Calculated properties

Pd2As (space group Cmc21)
functional: r2SCAN
average volume per atom: 15.7 Å3/atom
lab value: volume = 14.98 Å³/atom (diffraction)

GaAl7N8 (space group Cm)
functional: r2SCAN
average volume per atom: 10.5 Å3/atom

K2ZrI6 (space group R-3)
functional: HSE06+D3
average volume per atom: 38.9 Å3/atom

Gd2NBr3 (space group P-1)
functional: r2SCAN
average volume per atom: 27.2 Å3/atom
lab value: volume = 26.43 Å³/atom (diffraction)

Zn3Al2Te6 (space group C2)
functional: HSE06
average volume per atom: 30.3 Å3/atom

Ti2Sn (space group P-62m)
functional: r2SCANh
average volume per atom: 19.0 Å3/atom
lab value: Ti2Sn (P63/mmc): volume = 17.81 Å³/atom (diffraction)

Sc2CoAl8 (space group P4/mmm)
functional: r2SCAN
average volume per atom: 16.3 Å3/atom

ScCuPb (space group P63mc)
functional: r2SCAN
average volume per atom: 20.0 Å3/atom

Na4AlHfSi2O8(PO4) (space group Cc)
functional: PBE0
average volume per atom: 12.2 Å3/atom

CuNb4Te2Se6 (space group C2/m)
functional: r2SCAN
average volume per atom: 22.9 Å3/atom

AgAuSe (space group Cmcm)
functional: r2SCAN
average volume per atom: 23.8 Å3/atom

tetragonal perovskite BaTiO3
functional: HSE06
average volume per atom: 12.9 Å3/atom
lab value: volume = 12.86 Å³/atom (diffraction)